DFT results

| compound | symmetry | case | functional | remark | top zone-centre optical mode [1/cm] | measured |
|---|---|---|---|---|---|---|
| Hg₂Se₅SnZn₂ | R3m, rhombohedral | - | PBEsol | without LO-TO splitting | 211 | - |
| C₂N₂TiV₃ | P6̄m2, hexagonal | - | PET-OMat-S (machine-learned potential) | without LO-TO splitting | 703 | - |
| AlB2-type TaB2 | P6/mmm | +3.6% uniaxial strain along [11-20] | PBEsol | without LO-TO splitting | 800 | - |
| AgLuS₂ | R3̄m, rhombohedral | - | PET-OMat-S (machine-learned potential) | without LO-TO splitting | 272 | - |
| Ca3Ag2Al | P4/mmm | - | PET-OMat-S (machine-learned potential) | without LO-TO splitting | 210 | - |
| ScF3 | Pm-3m | -3% uniaxial strain along [110] | PBEsol | without LO-TO splitting | 478 | unstrained ScF3 (Pm-3m): highest zone-centre phonon 520 cm⁻¹ (powder, infrared absorption band) |
| Al₄Co₅Mo₂Ni | I4/mmm, tetragonal | - | EAM (force field) | doubtful: it relaxed to a cell whose proportions differ from the given one's by over 8%; without LO-TO splitting | 306 | - |
| CoFe₃Ta₄ | I4/mmm, tetragonal | - | MACE-MPA-0 (machine-learned potential) | without LO-TO splitting | 176 | - |